DFT results

Within vdW-DF3-opt2, rock-salt ThC in Fm-3m is found to have a calculated band gap of 0.00 eV. When it is measured, the band gap is 0 eV (a metal, no gap).
Within DFT (PBEsol), monoclinic Sr₂ScVO₆ in No. 12 is found to have a calculated band gap of 1.43 eV.
Within HSE06+D3, monoclinic Cd₇In₂Te₁₀ in No. 5 is found to have a calculated band gap of 1.65 eV.
HgCl2 in Pnma was studied in HSE06 hybrid DFT, where its calculated band gap equals 4.13 eV. Experiment gives it a band gap of 4.4 eV.
Within HSE06 hybrid DFT, sapphire (Al₂O₃) is found to have a calculated band gap of 8.10 eV. Experimentally, it has a band gap of 8.8 eV (α, direct).
Within HSE06 hybrid DFT, monoclinic Na₃TaO₄ in No. 12 is found to have a calculated band gap of 6.35 eV.
Within HSE06 hybrid DFT, cubic PtGeSe in No. 198 is found to have a calculated band gap of 1.10 eV.
monoclinic Ac₂MgZrO₆ in No. 14 was studied in r2SCAN meta-GGA, where its calculated band gap equals 5.10 eV.
monoclinic Be₂B₃P₇O₂₄ in No. 3 was studied in r2SCAN+rVV10, where its calculated band gap equals 3.71 eV.
hexagonal CaAuSb in No. 194 was studied in r2SCAN+rVV10, where its calculated band gap equals 0.00 eV.
cubic AcIn₃ in No. 221 was studied in r2SCAN meta-GGA, where its calculated band gap equals 0.00 eV.
Within DD-r2SCANH with spin-orbit coupling, KLi2SbS4 in I-42m is found to have a calculated band gap of 4.18 eV.
Within GW (G0W0 from r2SCAN), rhombohedral CdInAsS in No. 160 is found to have a calculated band gap of 1.04 eV.
monoclinic K₃RhCl₆ in No. 14 was studied in r2SCAN+rVV10, where its calculated band gap equals 2.20 eV.
Within HSE06 hybrid DFT, orthorhombic HfTi₂O₃N₂ in No. 63 is found to have a calculated band gap of 2.83 eV.
wurtzite InN in P63mc was studied in HSE06 hybrid DFT, where its calculated band gap equals 0.71 eV. Experimentally, it has a band gap of 0.72 eV.
Within HSE06 hybrid DFT, orthorhombic SrCu₂SnSe₄ in No. 40 is found to have a calculated band gap of 1.47 eV.
orthorhombic KLiF₂ in No. 61 was studied in HSE06 hybrid DFT, where its calculated band gap equals 8.87 eV.
monoclinic AuC₄N₃ in No. 11 was studied in r2SCAN+D4, where its calculated band gap equals 2.31 eV.
Within HSE06 hybrid DFT, epsilon-GaSe is found to have a calculated band gap of 1.86 eV. When it is measured, the band gap is 2.0 eV (300 K).
Within r2SCAN+rVV10, Ti₂CdC MAX phase is found to have a calculated band gap of 0.00 eV.
Within DD-RSH-CAM with spin-orbit coupling, CaPtH6 in F-43m is found to have a calculated band gap of 5.27 eV.
K4HgAs2 in R-3m was studied in HSE06 hybrid DFT, where its calculated band gap equals 1.42 eV.
Within HSE06 hybrid DFT, ZrNI in Ama2 is found to have a calculated band gap of 2.34 eV.